First-principles data

Task: estimate the r2SCAN+D3(BJ) result for baddeleyite titanium dioxide.
Answer: static ε_r 26
When TiO2 (rutile, P42/mnm) is measured, the static permittivity is 85 (ceramic).

Q: What does DFT (PBEsol) give for trigonal actinium oxide (Ac₂O₃) (space group P3̄m1, no. 164)?
A: The static ε_r is 25.

Task: estimate the r2SCAN meta-GGA result for β-Ga2O3 (space group C2/m).
Answer: static ε_r 11
In the lab, it shows a static permittivity of 10 (approximate).

Q: What does r2SCAN meta-GGA give for monoclinic potassium sodium niobate (KNaNb₂O₆) (space group Pm, no. 6) (-2.25% biaxial strain in the (001) plane, other dimensions held)?
A: The static ε_r is 47.
As measured, unstrained KNaNb2O6 (alloy, Amm2) has a static permittivity of 250 (90% dense, 295 K, impedance analyser at 100 kHz).

Q: What does DFT (PBEsol) give for trigonal SrSbPO₆ (space group P312, no. 149) (on the lattice of SrSbAsO6)?
A: The static ε_r is 11.

Q: What does DFT (PBEsol) give for trigonal magnesium cadmium zinc oxide MgCdZnO₃ (space group P3̄m1, no. 164) (-2% uniaxial strain along [0001]) (remark: doubtful)?
A: The static ε_r is 18.

Task: estimate the r2SCAN+D3(BJ)-ATM result for tetragonal rubidium thallium tantalum selenide Rb₂TlTaSe₄ (space group I4̄2m, no. 121).
Answer: static ε_r 11

Task: estimate the DFT (PBEsol) result for monoclinic mercury(II) molybdate (HgMoO₄) (space group C2/c, no. 15) (+1.6% uniaxial strain along [100]).
Answer: static ε_r 14

Task: estimate the r2SCAN+D3(BJ)-ATM result for tetragonal Rb₂MgGeO₄ (space group I4̄, no. 82).
Answer: static ε_r 8

Q: What does r2SCAN+D4 give for rhombohedral lithium lanthanum telluride LiLaTe₂ (space group R3̄m, no. 166)?
A: The static ε_r is 21.

Task: estimate the DFT (PBEsol) result for rhombohedral sodium strontium lead chloride Na₂SrPbCl₆ (space group R3, no. 146) (+3.38% shear strain between [11-20] and [1-100]).
Answer: static ε_r 8

Task: estimate the r2SCAN meta-GGA result for K2CdSnS4 (space group I-42m) (at 4.5 GPa).
Answer: static ε_r 8

Q: What does DFT (PBEsol) give for monoclinic MgCd₃S₂Te₂ (space group Cm, no. 8) (remark: doubtful)?
A: The static ε_r is 10.

Task: estimate the DFT (PBEsol) result for orthorhombic gallium vanadate (GaVO₄) (space group Cmcm, no. 63).
Answer: static ε_r 11

Task: estimate the DFT (PBEsol) result for orthorhombic SrCa₃Te₂S₂ (space group Cmmm, no. 65) (-0.75% biaxial strain in the (001) plane).
Answer: static ε_r 28

Task: estimate the r2SCAN meta-GGA result for tetragonal barium gallium aluminum selenide BaGaAlSe₄ (space group P4/nbm, no. 125).
Answer: static ε_r 9

Task: estimate the DFT (PBEsol) result for tetragonal barium hafnium oxide Ba₂HfO₄ (space group I4/mmm, no. 139) (on the lattice of Ba2GeO4).
Answer: static ε_r 23

Task: estimate the DFT (PBEsol) result for Mg3ZnTe4 (space group P-43m) (+4.5% biaxial strain in the (111) plane, other dimensions held).
Answer: static ε_r 10

Q: What does DFT (PBEsol) give for triclinic Sr₂Al₂Si₂P₅N (space group P1, no. 1) (remark: doubtful)?
A: The static ε_r is 16.

Q: What does r2SCAN meta-GGA give for tetragonal sodium lithium silver iodide NaLi₂AgI₄ (space group I4̄2m, no. 121) (-1.5% uniaxial strain along [110])?
A: The static ε_r is 5.

Q: What does r2SCAN+D3(BJ)-ATM give for orthorhombic potassium sodium zinc hydride KNa₂ZnH₅ (space group Immm, no. 71) (-1.5% biaxial strain in the (001) plane, other dimensions held)?
A: The static ε_r is 12.

Task: estimate the DFT (PBEsol) result for Cs2Pb2BrCl5 (space group Cm).
Answer: static ε_r 16

Q: What does DFT (PBEsol) give for triclinic lutetium gold oxide Lu₃AuO₆ (space group P1̄, no. 2)?
A: The static ε_r is 16.

Task: estimate the r2SCAN meta-GGA result for monoclinic Ba₄PI₄Br (space group C2/m, no. 12) (+1.6% biaxial strain in the (100) plane).
Answer: static ε_r 9

Q: What does DFT (PBEsol) give for monoclinic barium strontium calcium telluride BaSr₂CaTe₄ (space group P2/m, no. 10) (+0.5% biaxial strain in the (100) plane)?
A: The static ε_r is 13.

Q: What does r2SCAN meta-GGA give for rhombohedral sodium lead mercury chloride Na₂PbHgCl₆ (space group R3, no. 146) (+1.5% uniaxial strain along [1-100], other dimensions held)?
A: The static ε_r is 13.

Q: What does r2SCAN meta-GGA give for orthorhombic calcium magnesium cadmium oxide CaMg₂CdO₄ (space group Cmmm, no. 65) (-3% biaxial strain in the (001) plane) (remark: doubtful: two programs disagree under PBEsol)?
A: The static ε_r is 28.

Q: What does DFT (PBEsol) give for tetragonal LaGe₂TaO₈ (space group I4̄m2, no. 119)?
A: The static ε_r is 17.

Q: What does r2SCAN meta-GGA give for CsScCdI6 (space group P312)?
A: The static ε_r is 8.

Q: What does DFT (PBEsol) give for triclinic In₄S₂Te₃Se (space group P1, no. 1) (remark: doubtful)?
A: The static ε_r is 14.

Q: What does DFT (PBEsol) give for monoclinic Ga₂AlAsSe₂S (space group Cm, no. 8) (remark: doubtful)?
A: The static ε_r is 11.

Task: estimate the DFT-LDA result for monoclinic In₂SeS (space group P2/m, no. 10) (remark: doubtful: it relaxed to a cell whose proportions differ from the given one's by over 8%).
Answer: static ε_r 24